{"formula": "Sr2H4Se3S", "sg": "Cm", "xc": "rVV10", "energy of formation [eV per atom]": -0.83}
{"formula": "AlAs", "sg": "P42/mnm", "xc": "DFT-PBEsol", "volume [Å³ per atom]": 24.1, "measured": "AlAs (F-43m): volume = 22.67 Å³/atom (diffraction)"}
{"formula": "Ca2PbSb2", "sg": "Immm", "xc": "hybrid DFT (HSE06)", "lowest optical phonon at the zone centre (negative if imaginary) [cm⁻¹]": 59.22}
{"formula": "HfTiMnRh", "sg": "P4mm", "xc": "MS-PBEl", "energy of formation [eV per atom]": -0.64}
{"formula": "SrSiSO6", "sg": "P312", "xc": "AFQMC", "cohesive energy [eV/atom]": 5.090}
{"formula": "VRh", "sg": "Pm-3m", "xc": "DFT-PBEsol", "remark": "without LO-TO splitting", "top optical phonon [cm⁻¹]": 165}
{"formula": "MgPb3S4", "sg": "C2/m", "xc": "hybrid DFT (HSE06)", "mean distance from the Pb site to its 6 nearest neighbours [Å]": 2.979}
{"formula": "LuZrPd2Sb2", "sg": "P-3m1", "xc": "MACE-MPA-0 (machine-learned potential)", "lowest optical phonon at the zone centre (negative if imaginary) [cm⁻¹]": -31.03}
{"formula": "CSe", "sg": "Pnma", "case": "at 1 GPa", "xc": "r2SCAN+D3(BJ)", "remark": "without LO-TO splitting", "top optical phonon [cm⁻¹]": 1052}
{"formula": "TiTa2Si2", "sg": "P4/mbm", "xc": "DFT-PBEsol", "volume [Å³ per atom]": 15.2}
{"formula": "AsTe2", "sg": "P-3m1", "xc": "DFT (LDA)", "density of states within about 0.2 eV of the Fermi level [states/eV per atom]": 0.617, "mean Fermi velocity [10⁵ m/s]": 10.02}
{"formula": "Ag3PS4", "sg": "Pmn21", "case": "+1% biaxial strain in the (100) plane", "xc": "PET-MAD-S 1.6 (machine-learned potential)", "energy relative to the unstrained cell [meV/atom]": 1.081, "mean in-plane stress, positive in tension [GPa]": 0.804}
{"formula": "Cu2HgSiSe4", "sg": "I-42m", "case": "-1.5% biaxial strain in the (001) plane", "xc": "hybrid DFT (HSE06)", "lattice constant a [Å]": 5.665, "lattice constant c [Å]": 11.24, "density [g/cm³]": 6.186, "mean distance to the nearest neighbour [Å]": 2.373, "shortest distance from Se to its first shell of neighbours [Å]": 2.293, "longest distance from Se to its first shell of neighbours [Å]": 2.660, "measured": "unstrained Cu2HgSiSe4 (wurtz-stannite, Pmn21): density = 6.248 g/cm³ (300 K, X-ray)"}
{"formula": "Rh4NiIrAl6", "sg": "I4/mmm", "xc": "DFT (LDA)", "energy of formation [eV per atom]": -1.01}
{"formula": "BaLaCl5", "sg": "C2/c", "xc": "DD-r2SCANH+SOC", "calculated band gap [eV]": 6.95}
{"formula": "V3Te", "sg": "Pm-3n", "xc": "DFT (LDA)", "remark": "without LO-TO splitting", "top optical phonon [cm⁻¹]": 294}
{"formula": "Ag4Al3", "sg": "Immm", "xc": "PET-OMAD-S (machine-learned potential)", "energy of formation [eV per atom]": -0.11}
{"formula": "D019 MoRh3", "sg": "P63/mmc", "xc": "DFT-PBEsol", "volume [Å³ per atom]": 13.8, "measured": "volume = 14.02 Å³/atom (diffraction)"}
{"formula": "Zn4SnSiO8", "sg": "F-43m", "xc": "rigid-ion Morse (force field)", "bulk modulus [GPa]": 154}
{"formula": "LaMoN3", "sg": "Pmc21", "case": "uniaxial [010] strain of -1.6%", "xc": "DFT (r2SCAN)", "lattice constant a [Å]": 3.936, "lattice constant b [Å]": 5.663, "lattice constant c [Å]": 5.928, "density [g/cm³]": 6.960, "mean distance to the nearest neighbour [Å]": 1.985, "shortest distance from Mo to its first shell of neighbours [Å]": 1.802}
{"formula": "MoPt4", "sg": "I4/m", "xc": "DFT-PBEsol", "volume [Å³ per atom]": 14.9}
{"formula": "fluorite-type CrO2", "xc": "DFT-PBEsol", "remark": "without LO-TO splitting", "top optical phonon [cm⁻¹]": 608, "measured": "CrO2 (P42/mnm): highest zone-centre phonon = 682 cm⁻¹ (polarized Raman spectroscopy)"}
{"formula": "K3Ag3Sb2", "sg": "R-3m", "xc": "DFT-PBEsol", "remark": "doubtful", "static permittivity": 14.4}
{"formula": "MgCu2GeTe4", "sg": "I-42m", "xc": "optPBE-vdW", "shear modulus (Hill average) [GPa]": 17.77, "Young's modulus (Hill average) [GPa]": 46.87, "elastic constant C11 [GPa]": 58.94, "elastic constant C12 [GPa]": 36.47, "elastic constant C13 [GPa]": 35.36, "elastic constant C33 [GPa]": 56.04}